Simulation summary

When HgZnTe2 (R3m) is calculated with r2SCAN, the Voigt–Reuss–Hill shear modulus is 18.07 GPa, the isotropic Young's modulus in the Voigt–Reuss–Hill (VRH) scheme is 47.69 GPa, the c11 is 70.53 GPa, the c12 is 30.74 GPa and the c13 is 28.42 GPa.
We ran PBE on Mn₂FeCo (P4mm) (+1.5% (110) biaxial strain) and found that its lattice strain Δd/d0 of the (110) planes is -0.971 %.
We ran HSE06@PBE on Ga₃AlO₆ (Cm) (-0.5% (010) biaxial strain) and found that its calculated Eg^dir is 4.573 eV. Experiment gives Al0.5Ga1.5O3 (alloy, monoclinic beta, C2/m) a band gap of 5.15 eV (film, XPS energy loss onset).
When CaPdF₆ (R-3) is calculated with PBE, the heat of formation is -2.29 eV per atom.
When TaNbN2 (Imm2) is calculated with LDA, the lattice constant a is 2.873 angstrom, the lattice constant b is 2.874 angstrom, the unit-cell edge length c is 10.18 angstrom, the mass per unit volume is 11.93 g/cm3 and the average nearest-neighbor distance is 2.196 angstrom.
When Cd₄Se₃S (Pm-3m) (-1% (001) biaxial strain) is calculated with PBEsol, the E(ε) − E(0) is 2.124 meV atom⁻¹ and the average in-plane stress (tensile positive) is -1.506 GPa.
We ran PBEsol on Ca₂Br₃Cl (Pm) (ε_[001] = +1.2%, uniaxial) and found that its E(ε) − E(0) is 0.202 meV atom⁻¹ and its applied uniaxial stress (σ > 0 for tension) is 0.199 GPa.
We ran PBEsol on Zr₂CN (Fmmm) and found that its mass per unit volume is 7.039 g/cm3, its average nearest-neighbor distance is 2.295 angstrom, its lattice constant a is 6.526 angstrom, its lattice constant b is 9.228 angstrom and its unit-cell edge length c is 13.06 angstrom.